Calculated properties

Q: What does HSE give for GaAl2N3 in Cmc21?
A: The calculated bandgap is 4.80 eV.
Experimentally, GaAl2N3 (alloy, P63mc) has a band gap of 4.87 eV (film, optical transmittance and reflectance).

Q: What does HSE give for CaZrN2 in R-3m, #166?
A: The calculated bandgap is 1.40 eV.